Simulation summary

When Rb2BiSbO4 [C2] is calculated with SevenNet-0 (machine-learned potential), the transverse speed of sound in a polycrystal is 1.541 km/s and the elastic Debye temperature is 180.2 K. When HfVNi2Ge4 [P4mm] (constrained to the HfTiNi2Ge4 lattice) is calculated with GGA-PBEsol, the density of states within about 0.2 eV of the Fermi level is 0.753 states/eV per atom, the spin polarisation near the Fermi level is -10.83 % and the largest spin moment on one atom is 0.474 μB. We ran modified Tersoff (force field) on Si [P21/m] (at 6 GPa) and found that its volume is 19.5 Å³/atom. In experiments on Si (Fd-3m) at ambient pressure, the volume is 20.02 Å³/atom (300 K, diffraction). When LaNi2Si [R-3m] is calculated with GGA-PBEsol (remark: doubtful: the average over energy may be far from the value at the Fermi level itself, and can even change the other way), the density of states within about 0.2 eV of the Fermi level is 0.707 states/eV per atom. We ran optB86b-vdW on Mg2RhAl3 [P63/mmc] and found that its formation energy is -0.42 eV/atom. When CdZn4SSe4 [I-4m2] is calculated with HSE06 hybrid DFT (remark: without LO-TO splitting), the highest zone-center phonon frequency is 295 cm-1. When Zr3V2CN4 [P3m1] is calculated with HSE06 hybrid DFT, the density of states within about 0.2 eV of the Fermi level is 0.165 states/eV per atom, the spin polarisation near the Fermi level is 34.18 % and the largest spin moment on one atom is 0.842 μB. We ran SOGGA on Ba2Ca2As2O [I4/mmm] and found that its mean electron effective mass is 0.12 m_e. When Ge2Si3 [Imm2] is calculated with r2SCAN+SOC, the calculated band gap is 0.55 eV. We ran optB88-vdW on Ba4P2O [Cmce] ((001) in-plane biaxial strain of +1%) and found that its calculated smallest direct gap is 1.211 eV. When SrLaAg2As2 [P-3m1] is calculated with GGA-PBEsol, the density of states within about 0.2 eV of the Fermi level is 0.389 states/eV per atom, the shear modulus (Hill average) is 35.43 GPa, the Young's modulus (Hill average) is 90.26 GPa, the elastic constant C11 is 140.3 GPa, the elastic constant C12 is 54.78 GPa and the elastic constant C13 is 42.74 GPa. We ran HSEsol on Zn5Se4Te [I-4m2] ((100) in-plane biaxial strain of -2%) and found that its calculated band gap is 1.98 eV. When NaCd2InBr6 [R3] is calculated with r2SCAN meta-GGA, the static dielectric constant is 14.1. We ran GGA-PBEsol on CuAl2 (copper dialuminide) [Cmcm] (constrained to the RhAl2 lattice) and found that its density of states within about 0.2 eV of the Fermi level is 0.373 states/eV per atom, its Drude plasma energy (mean over directions) is 9.740 eV and its resistivity times mean free path, ρλ (mean over directions) is 6.348 10⁻¹⁶ Ω m². When Te2Se [P63mc] is calculated with r2SCAN+D3(BJ), the calculated band gap is 0.61 eV. When AlNi3Pt4 [I4/mmm] is calculated with r2SCAN meta-GGA, the density is 15.31 g/cm³, the mean distance to the nearest neighbour is 2.628 Å, the lattice constant a is 5.483 Å, the lattice constant c is 7.096 Å, the mean distance from Ni to its 12 nearest neighbours is 2.666 Å and the mean distance from Al to its 12 nearest neighbours is 2.666 Å. We ran HSE06 hybrid DFT on Li3NbO4 [C2/m] and found that its volume is 9.3 Å³/atom. Experiment gives it a volume of 9.39 Å³/atom (20 K, diffraction). We ran SCAN0 on MgAs4O8 [P-1] and found that its calculated smallest direct gap is 3.803 eV. We ran GGA-PBEsol on β-CuCNS [R3m] (remark: without LO-TO splitting) and found that its highest zone-center phonon frequency is 2191 cm-1. As measured, it has a highest zone-centre phonon of 2173 cm⁻¹ (3-layer polytype, powder, Raman). When Ca2ZnCd3Ga2Al2 [C2] is calculated with PET-OMat-S (machine-learned potential), the transverse speed of sound in a polycrystal is 2.208 km/s and the elastic Debye temperature is 260.8 K. When La2Ta3NbRu6 [I4mm] is calculated with BEEF-vdW, the density of states within about 0.4 eV of the Fermi level is 0.669 states/eV per atom. When KLi2F3 [I4/mmm] is calculated with HSE06 hybrid DFT, the calculated smallest direct gap is 9.404 eV and the hole mass (harmonic mean over directions) is 2.054 m_e. When K2MoOBr5 [I4mm] is calculated with mBEEF, the largest spin moment on one atom is 0.930 μB. When PdTe2 (palladium ditelluride) [P-3m1] is calculated with HSE06 hybrid DFT, the volume is 24.4 Å³/atom. In experiments on it, the volume is 23.90 Å³/atom (113 K, diffraction).